DFT results

| Crystal | Symmetry | Case | Method | Remark | Result | observed |
|---|---|---|---|---|---|---|
| Ta2WC3 | C2/m | under an applied pressure of 15 GPa | DFT (PBEsol) | - | density of states within about 0.4 eV of the Fermi energy 0.345 states/eV per atom | - |
| YInSc2Al2N6 | C2 | +1.6% strain applied along the [010] axis | GW (G0W0 from PBE) | - | calculated energy band gap 2.65 eV | - |
| ordered K0.5Na0.5MnF3 | P2_1/m | - | PBE+U | - | net magnetic moment μ 0.00 μ_B/atom | - |
| Co2AgAl3 | Cm | at 1.5 GPa | DFT (PBEsol) | - | atomic volume 13.1 Å^3/atom | - |
| CsCl-type CaCd | - | - | DFT (PBEsol) | - | density of states within about 0.2 eV of the Fermi energy 0.640 states/eV per atom; avg. Fermi velocity v_F 7.037 10⁵ m/s; melting point 1013 K | - |
| Cu6ZnGe | P-6m2 | biaxially strained by -0.8% in the (0001) plane | DFT (LDA) | - | density of states within about 0.2 eV of the Fermi energy 0.289 states/eV per atom | - |
| Ti2GeSi3 | P2/c | -2% biaxial strain in the (001) plane | DFT (LDA) | - | density of states within about 0.4 eV of the Fermi energy 0.358 states/eV per atom | - |
| RuNi2Cu | R3m | - | MACE-MPA-0 (machine-learned potential) | - | formation enthalpy 0.15 eV atom⁻¹ | - |
| WAlN2 | P3m1 | +3% biaxial strain in the (0001) plane, other dimensions held | DFT (PBE) | - | average nearest-neighbor distance ⟨d_NN⟩ 1.943 Å; smallest first-neighbour distance of aluminum 1.890 Å; maximum distance from Al to its first-shell neighbors 1.926 Å | - |
| ilmenite-type ZnSiO3 | R-3 | - | DFT (LDA) | - | atomic volume 8.8 Å^3/atom | ZnSiO3 (C2/c): volume 11.05 Å³/atom (diffraction) |
| TaWCN | R3m | +3% strain applied along the [0001] axis | DFT (PBEsol) | - | average strain perpendicular to the loading direction -0.793 % | - |
| ordered W0.5Mo0.5O3 | Pm | biaxially strained by +3% in the (001) plane | rVV10 | - | half-trace of the in-plane stress tensor (compression negative) 6.668 GPa | - |
| AuInSn | Amm2 | -1% strain applied along the [001] axis | DFT (LDA) | - | density of states within about 0.4 eV of the Fermi energy 0.389 states/eV per atom | - |
| Sr2HfSnO6 | P4/mmm | under an applied pressure of 6 GPa | PET-OMat-S (machine-learned potential) | - | elastic modulus C44 83.72 GPa | - |
| ZrTiN2 | P-6m2 | - | PET-OMat-S (machine-learned potential) | - | atomic volume 10.9 Å^3/atom | - |
| RbTlTe2 | P6_3/mmc | - | WC | without LO-TO splitting | top zone-centre optical mode 123 cm⁻¹ | - |
| Sr2ZrRuO6 | I4/m | -1% strain applied along the [001] axis | DFT (PBE) | - | net magnetic moment μ 0.20 μ_B/atom | - |
| TaW | Cmmm | - | DFT (PBE) | - | formation enthalpy -0.06 eV atom⁻¹ | - |
| ordered CaZr0.5Ti0.5O3 | I4/m | - | DFT (PBEsol) | doubtful | harmonic mean of the directional hole effective masses 0.730 m0 | - |
| FeSe2 | Pa-3 | - | MACE-MPA-0 (machine-learned potential) | - | atomic volume 15.9 Å^3/atom | FeSe2 (Pnnm): volume 16.52 Å³/atom (198 K, diffraction) |
| MgAl4SnN6 | Cm | - | DFT (PBEsol) | - | effective mass of electrons 0.28 m0 | - |
| Na2HgI4 | I-4 | biaxially strained by -2% in the (001) plane | PET-OMat-S (machine-learned potential) | - | atomic volume 46.1 Å^3/atom | - |
| Ge2BiSb3S8 | C222 | - | DFT (PBE) | - | lattice parameter a 7.816 Å; cell length b 10.93 Å; c-axis length 7.820 Å; mass density 4.853 g/cm3; average nearest-neighbor distance ⟨d_NN⟩ 2.738 Å | - |
| ordered InTe0.5Se0.25S0.25 | P3m1 | - | PBE+D3(BJ) | doubtful: the gap is so narrow that the bands may be crossed or inverted | calculated smallest direct gap 0.172 eV | - |